## Mg6GeO8 (Fm-3m)
MACE-MPA-0 (machine-learned potential) results
volume: 10.2 Å³ per atom

## Sn4ZrS2Se8 (Cm)
SevenNet-0+D3(BJ) (machine-learned potential) results
volume: 24.5 Å³ per atom

## ordered Mg0.75Hg0.25Te (P-43m)
PET-OMat-S (machine-learned potential) results
volume: 35.1 Å³ per atom

## In2Au2CaBa (C2/m)
MACE-MPA-0 (machine-learned potential) results
volume: 28.2 Å³ per atom

## Al2Cu2NiPtTa2 (P-4m2)
HSEsol results
volume: 13.9 Å³ per atom

## Rh3PdLa4 (Cm)
MACE-MPA-0 (machine-learned potential) results
volume: 24.5 Å³ per atom

## InCdAgSe3 (Cm)
DFT-HSE06 results
volume: 28.6 Å³ per atom

## PdAu2Sn4 (C2/m)
PET-OMat-S (machine-learned potential) results
volume: 23.9 Å³ per atom

## ScAlO3 perovskite (Pnma)
DFT-HSE06 results
volume: 9.2 Å³ per atom
experiment: volume = 9.30 Å³/atom (293 K, diffraction)

## ZrHfSc6Mg4 (I4/mmm)
PET-MAD-S 1.6 (machine-learned potential) results
volume: 23.7 Å³ per atom

## GePtO4 (Cmmm)
DFT-HSE06 results
volume: 10.0 Å³ per atom

## GaAl2Zn3Ir6 (Cmmm)
r2SCAN+SOC results
volume: 13.5 Å³ per atom

## ScLu3CS3 (Amm2)
DFT-r2SCAN results
volume: 18.1 Å³ per atom

## As2SSe2 (R-3m)
PBEsol+D3(BJ) results
volume: 21.0 Å³ per atom

## GaIn2Rh2La3 (Amm2)
SevenNet-0 (machine-learned potential) results
volume: 25.5 Å³ per atom

## beta-GaS (P63/mmc)
PET-OMat-S+D3(BJ) (machine-learned potential) results
volume: 21.3 Å³ per atom
experiment: volume = 21.57 Å³/atom (diffraction)